Simulation summary

| compound | space group | case | theory | remark | result | lab value |
|---|---|---|---|---|---|---|
| Ge | P63/mmc | - | PET-OMAD-S (machine-learned potential) | - | wavenumber of the lowest-lying optical phonon at the Brillouin zone centre (negative if imaginary) -48.47 cm⁻¹ | - |
| TlF | Fm-3m | - | HSE06 | - | calculated direct gap E$_g$,dir 2.877 eV | - |
| Ca$_2$PbF$_6$ | P-3m1 | +0.5% biaxial strain in the (11-20) plane | SevenNet-0 (machine-learned potential) | - | V/N 15.2 Å³ per atom | - |
| huntite-type LaFe$_3$B$_4$O$_{12}$ | - | +1.5% biaxial strain in the (0001) plane | r2SCAN | not the ground state | total magnetic moment per atom 0.75 μB/atom | - |
| FeB-type HfSi | Pnma | -1% biaxial strain in the (001) plane | PBEsol | - | near-Fermi-level density of states (DOS, window half-width ≈ 0.2 eV) 0.235 states/eV per atom | - |
| LaLuO3 | P3m1 | - | WC | doubtful | m$_h$* (harmonic average over directions) 1.105 m₀ | - |
| CuSbTe$_2$ (copper antimony ditelluride) | R-3m | - | PBE | - | V/N 25.8 Å³ per atom | - |
| chalcopyrite CuAlS2 | I-42d | - | HSE06 | - | calculated direct gap E$_g$,dir 2.820 eV | band gap = 3.5 eV (optical absorption and thermoreflectance) |
| HfPtSi$_2$ | Pmn2$_1$ | -3% biaxial strain in the (100) plane | PBE | - | calculated E$_g$ 0.00 eV | - |
| YLiOSe | P3m1 | on the lattice of YLiOTe | PBE0@PBE | - | calculated E$_g$ 2.74 eV | - |
| ReMo₃S₅Se₃ | P3m1, no. 156 | +1% uniaxial strain along [1-100] | PBE+D3(BJ) | - | near-Fermi-level density of states (DOS, window half-width ≈ 0.4 eV) 0.245 states/eV per atom; spin polarization P close to the Fermi level 19.19 %; maximum spin magnetic moment on a single atom 0.348 μB; strain energy per atom 0.802 meV atom⁻¹; uniaxial stress (tension positive) 1.394 GPa | - |
| orthorhombic CsPbBr3 | Pnma | - | MACE-MPA-0+D3(BJ) (machine-learned potential) | - | V/N 37.8 Å³ per atom | volume = 39.83 Å³/atom (diffraction) |
| KBiSn2O6 | Amm2 | +1% uniaxial strain along [010] | PBE | - | a 8.235 angstrom; b lattice parameter 5.870 angstrom; unit-cell parameter c 5.913 angstrom; density 6.757 g/cc; average nearest-neighbor distance 2.159 angstrom; min. K–1NN distance 2.935 angstrom | - |
| PtCu$_2$ | Fm-3m | - | r2SCAN | - | density 11.33 g/cc; average nearest-neighbor distance 2.484 angstrom; a 5.737 angstrom; mean Cu-site bond distance (CN = 4) 2.484 angstrom | - |
| L12 Ni$_3$Pd | - | spins ferromagnetic | PBE | - | a 3.644 angstrom; density 9.691 g/cc; average nearest-neighbor distance 2.577 angstrom | - |
| In$_2$PBr | P-6m2 | - | HSE06@PBE | - | calculated direct gap E$_g$,dir 1.063 eV | - |
| PbSi$_4$Ge$_5$ | R3m | - | PBE | - | near-Fermi-level density of states (DOS, window half-width ≈ 0.2 eV) 0.128 states/eV per atom | - |
| KFeF$_3$ (potassium trifluoroferrate(II)) | P4/mmm | - | PBEsol | - | near-Fermi-level density of states (DOS, window half-width ≈ 0.4 eV) 0.660 states/eV per atom; maximum spin magnetic moment on a single atom 3.354 μB | KFeF3 (perovskite, Pm-3m): ordered moment = 4.4 μB (for Fe, neutron diffraction) |
| MnFe3 | C2/m | -1% biaxial strain in the (001) plane | PET-OMat-S (machine-learned potential) | - | strain energy per atom 1.062 meV atom⁻¹; average in-plane stress (tensile positive) -1.104 GPa | - |
| BiSbS3 | - | sheet, +1.6% biaxial strain in its plane | PBEsol | without LO-TO splitting | highest optical phonon frequency at Γ 264 cm⁻¹ | - |
| cubic perovskite lead metastannate | - | - | GW (G0W0@PBE) | - | calculated E$_g$ 2.70 eV | PbSnO3 (Fd-3m): band gap = 2.8 eV (powder, UV-vis diffuse reflectance) |
| ordered LaGa$_{0.5}$Al$_{0.5}$Se$_3$ | P4/mmm | - | MACE-MPA-0 (machine-learned potential) | - | V/N 24.2 Å³ per atom | - |
| TaNbW2S4Se4 | P-6m2 | -0.8% biaxial strain in the (0001) plane | PBE+D3(BJ) | - | a 3.264 angstrom; unit-cell parameter c 24.68 angstrom; density 7.916 g/cc; average nearest-neighbor distance 2.495 angstrom; min. Se–1NN distance 2.531 angstrom; longest Se–neighbour distance in the first coordination sphere 2.532 angstrom | - |
| rock-salt YSe | Fm-3m | -2.4% biaxial strain in the (001) plane | r2SCAN | without LO-TO splitting | highest optical phonon frequency at Γ 238 cm⁻¹ | - |
| ordered HfSn$_{0.5}$Si$_{0.5}$O$_4$ | I-4m2 | - | PBE0@PBE | - | calculated direct gap E$_g$,dir 6.152 eV | - |
| Sn2GeSi3N8 | Pm | +2.25% biaxial strain in the (001) plane | PBEsol | doubtful | m$_h$* (harmonic average over directions) 2.154 m₀ | - |
| GeSi$_2$N$_4$ | Imma | -0.8% biaxial strain in the (001) plane | PBE | - | V/N 8.9 Å³ per atom | - |
| Ru$_2$CoPdSi$_8$ | R3m | - | LDA | doubtful: it includes the strain energy of another functional's geometry | ΔH$_f$ -0.39 eV atom⁻¹ | - |
| In$_2$GaPAs$_2$ | Cm | +2% biaxial strain in the (001) plane | SevenNet-l3i5 (machine-learned potential) | without LO-TO splitting | highest optical phonon frequency at Γ 318 cm⁻¹ | - |
| Ca2MgPdHg | Imm2 | - | PET-OMat-S (machine-learned potential) | - | G$_H$ 15.18 GPa; modulus of elasticity (Hill average) 40.67 GPa | - |
| BaPbNiO3 | Imm2 | at 2.5 GPa | PBEsol | - | V/N 15.1 Å³ per atom | - |
| ordered Cd$_{0.5}$Mg$_{0.5}$Cl$_2$ | - | two-dimensional structure | PW91 | - | valence band maximum below the vacuum level 8.01 eV | - |